crystal; symmetry; case; method; remark; result; measured
rutile-type ZrO2; -; -; HSE06@PBE; -; theoretical minimum direct energy gap 5.652 eV; ZrO2 (monoclinic, P21/c): smallest direct gap = 5.3 eV (electron energy loss spectroscopy)
ordered NiGe0.25Si0.75; Pm; -; DFT-PBE; doubtful: it includes the strain energy of another functional's geometry; E_f -0.40 eV atom⁻¹; -
YPtSb; F-43m; ε_biax = +2% in the (001) plane; DFT-PBEsol; -; mean atomic volume 23.8 Å^3/atom; unstrained YPtSb (F-43m): volume = 23.05 Å³/atom (diffraction)
SnTeO5; Amm2; -; DFT (r2SCAN); doubtful; average DOS within approximately ±0.2 eV of the Fermi level 0.068 states/eV per atom; -
Ru3RhAl4; Im-3m; -; DFT-PBEsol; doubtful; average DOS within approximately ±0.4 eV of the Fermi level 0.636 states/eV per atom; -
V3Pt; Pm-3n; in the Ti3Pt lattice; DFT-PBEsol; -; magnetic moment per atom 0.00 μB/atom; -
Mn2Sb2Te5; P-3m1; -; DFT (LDA); -; "average DOS within approximately ±0.2 eV of the Fermi level 0.209 states/eV per atom; degree of spin polarisation around EF 10.44 %; largest atomic spin magnetic moment 4.577 Bohr magnetons"; -
CuAlW2O8; C2/c; -; DFT-PBEsol; -; average distance from the Al site to its 6 nearest neighbors 1.912 Å; -
body-centered cubic Ti; -; at 2 GPa; GFN1-xTB (tight binding); -; "stiffness matrix element C11 120.8 GPa; stiffness matrix element C12 156.7 GPa; stiffness matrix element C44 96.91 GPa"; -
α-Si3N4; P31c; +1.5% shear deformation between [1-100] and [0001]; DFT-PBE; doubtful; hole eff. mass (directional harmonic avg.) 1.422 mₑ; -
Ba2RuSnO6; P4/mmm; under uniaxial strain of -2% in the [100] direction; DFT-PBE; -; "unit-cell parameter c 4.109 Å; density 7.101 g/cm3; mean NN distance 2.199 Å; shortest O nearest-neighbour distance 2.021 Å; largest O–ligand distance in the first coordination shell 2.078 Å; mean lateral strain ε_lat 0.477 %"; -
Mo2Cr2CN3; P-6m2; P-6m2 chemical order, 15% hetero-pairs; DFT-PBEsol; -; E_f -0.53 eV atom⁻¹; -
SnPSe3; P21/c; uniaxial [100] strain of -3%, laterally clamped; HSEsol; -; theoretical minimum direct energy gap 1.915 eV; unstrained SnPSe3 (P21/c): band gap = 1.73 eV (single crystal)
NaMnAs; P4/nmm; -; r2SCANh; -; magnetic moment per atom 0.00 μB/atom; -
molysite (FeCl3); R-3; +2% uniaxial strain along [11-20]; rVV10; not the ground state; "largest atomic spin magnetic moment 3.808 Bohr magnetons; strain energy Es 1.120 meV atom⁻¹; uniaxial stress σ (positive in tension) 0.763 GPa"; unstrained FeCl3 (R-3): ordered moment = 4.3 μB (for Fe, 4.2 K)
high quartz (SiO2); -; ε_biax = -2.4% in the (0001) plane; DFT (r2SCAN); doubtful; hole eff. mass (directional harmonic avg.) 2.201 mₑ; -
LiCuB2C2; Imm2; under uniaxial strain of -0.8% in the [001] direction; PET-OMAD-S (machine-learned potential); -; "strain energy Es 0.711 meV atom⁻¹; uniaxial stress σ (positive in tension) -3.391 GPa"; -
MgCo2O4; Fd-3m; started as I41/amd; WC; -; theoretical minimum direct energy gap 0.658 eV; -
InGa2Sb3; P63mc; -; DFT-PBEsol; -; "density 5.599 g/cm3; mean NN distance 2.682 Å; cell length a 4.411 Å; unit-cell parameter c 21.81 Å; average distance from the Sb site to its 4 nearest neighbors 2.711 Å"; -
CuAu-ordered Ga0.5Al0.5N; -; uniaxial [001] strain of -3%, laterally clamped; revPBE+D3(BJ); -; lowest ω_opt(Γ) (< 0 if imaginary) 220.4 cm-1; -
GaB5P3As3; P3m1; under uniaxial strain of +0.5% in the [0001] direction; WC; -; theoretical Eg 0.00 eV; -
Ni3Cu3Sn2; Pmm2; under biaxial strain of +3% in the (100) plane, other dimensions fixed; DFT (r2SCAN); -; "mean NN distance 2.612 Å; shortest Ni nearest-neighbour distance 2.611 Å; largest Ni–ligand distance in the first coordination shell 2.814 Å"; -
Ti3TaNb4Ru8; P4mm; +0.5% biaxial strain in the (100) plane; DFT-PBE; -; mean atomic volume 15.5 Å^3/atom; -
sphalerite ZnTe; -; ε_biax = -1% in the (111) plane; hybrid DFT (HSE06); -; theoretical Eg 1.87 eV; unstrained ZnTe (F-43m): band gap = 2.26 eV